| formula | space group | system | measured | theory | remark | result |
|---|---|---|---|---|---|---|
| tetragonal In | I4/mmm, no. 139 | - | a = 4.594 Å (face-centred tetragonal, face-centred tetragonal cell) | vdW-DF2 | - | a-axis length 3.432 angstrom; cell length c 5.589 angstrom |
| tetragonal ZnLa2BaO5 | I4/mcm, no. 140 | - | volume = 15.38 Å³/atom (diffraction) | BLYP | - | V/N 16.3 Å^3/atom |
| orthorhombic Mo2C | - | - | - | rev-vdW-DF2 | - | V/N 12.4 Å^3/atom |
| cooperite (PtS) | - | - | optical gap = 0.8 eV (300 K, direct) | vdW-DF2 | - | calculated VBM–CBM gap 0.10 eV |
| EuIr2Si2 | I4/mmm | - | volume = 16.78 Å³/atom (diffraction) | PBE+D3 | - | V/N 16.7 Å^3/atom |
| C15 ZrCo2 | Fd-3m | - | volume = 13.89 Å³/atom (diffraction) | revTPSS | - | V/N 13.2 Å^3/atom |
| cubic Laves phase Pt2La | - | - | a = 7.774 Å (diffraction) | vdW-DF2 | - | a-axis length 8.133 angstrom |
| spinel CdTm2S4 | - | - | a = 11.1 Å (spinel) | optB86b-vdW | - | a-axis length 11.092 angstrom |
| monoclinic ZnAs2 | - | - | volume = 23.29 Å³/atom (diffraction) | revTPSS | - | V/N 23.3 Å^3/atom |
| β-NaFeO2-type InLiS2 | - | single point on the r2SCAN geometry | band gap = 3.6 eV | G0W0 and the Wannier-Mott model, for the lowest exciton, which may be dark or indirect | with the binding by the Wannier–Mott model | calculated optical bandgap 3.75 eV |
| tetragonal HgF | I4/mmm, no. 139 | - | volume = 18.25 Å³/atom (diffraction) | r²SCAN+D3 | - | V/N 18.1 Å^3/atom |
| orthorhombic BaV2O8Se | Pnma, no. 62 | - | volume = 14.02 Å³/atom (296 K, diffraction) | optB86b-vdW | - | V/N 14.0 Å^3/atom |
| CaTi2O4-type Cr2MgO4 | - | - | - | BLYP | in its own antiferromagnetic order | total magnetic moment per atom 0.00 μB/atom |
| hexagonal Fe2BP3O12 | P6_3/m, no. 176 | using the r2SCAN+U-optimized structure | - | PBEsol with its own U and V | - | Fe spin magnetic moment ms 3.94 μ_B |
| kotoite-type Ni3B2O6 | - | - | - | BLYP | - | formation energy from the elements -1.54 eV/atom |
| monoclinic MoOCl2 | C2/m, no. 12 | - | - | PBE+D3 | - | Mo spin magnetic moment ms 0.00 μ_B |
| cubic Laves phase Al2Yb | - | - | - | PET-OMat (a learned potential that was trained on PBE), at its own relaxed structure and not DFT's | - | formation energy from the elements -0.51 eV/atom |
| D024 HfPd3 | P63/mmc | - | formation enthalpy = -354 kJ/mol, or -0.9172 eV/atom (powder, direct synthesis calorimetry) | r²SCAN-L | - | formation energy from the elements -0.82 eV/atom |
| D023 Al3Hf | - | - | a = 3.98 Å (ZrAl3 type (DO23), slightly Al-rich) | OFR2 | - | a-axis length 3.966 angstrom; cell length c 17.016 angstrom |
| orthorhombic CdYCsSe3 | Cmcm, no. 63 | - | - | r²SCAN+D3 | - | formation energy from the elements -1.61 eV/atom |
| rock-salt YbS | Fm-3m, no. 225 | - | optical gap = 1.1 eV (optical absorption) | HSEsol | - | calculated VBM–CBM gap 0.77 eV |
| hexagonal MnCsBr3 | P6_3/mmc, no. 194 | - | - | r²SCANh | - | formation energy from the elements -1.71 eV/atom |
| cubic KI | Fm-3m, no. 225 | geometry optimized at the r²SCAN+rVV10 level | band gap = 6.17 eV | an optimally tuned hybrid with spin-orbit coupling | - | calculated min. direct gap 6.68 eV |
| ReB4 | P63/mmc | - | - | PBE+D3 | - | second-order elastic constant C33 1049 GPa; second-order elastic constant C44 187 GPa; second-order elastic constant C66 232 GPa |
| B1 SrSe | - | - | a = 6.24 Å (NaCl type) | r²SCAN-L | - | a-axis length 6.255 angstrom |
| rock-salt AgF | Fm-3m | - | cohesive energy = 571 kJ/mol (heats of formation) | DFT (r2SCAN) | - | energy required to separate the solid into free neutral atoms 3.00 eV/atom |
| spinel Sn3N4 | - | single point on the r2SCAN geometry | - | AFQMC | in a supercell of 14 atoms, carried to the infinite crystal by the RPA | V/N 13.0 Å^3/atom |
| Ni3S4 | Fd-3m | - | - | revPBE | - | total magnetic moment per atom 0.00 μB/atom |
| hcp Er | - | - | a = 3.559, c = 5.585 Å (hcp, 297 K) | SCAN | - | a-axis length 3.526 angstrom; cell length c 5.545 angstrom |
| monoclinic MoF5 | C2/m, no. 12 | - | volume = 14.65 Å³/atom (diffraction) | vdW-DF2 | - | V/N 14.9 Å^3/atom |
| USi3 | Pm-3m | - | - | vdW-DF3-opt2 | - | total magnetic moment per atom 0.00 μB/atom |
| tetragonal VTbO4 | I4_1/amd, no. 141 | - | C66 = 13.1 GPa | vdW-DF2 | - | second-order elastic constant C33 278 GPa; second-order elastic constant C44 44.5 GPa; second-order elastic constant C66 17.5 GPa |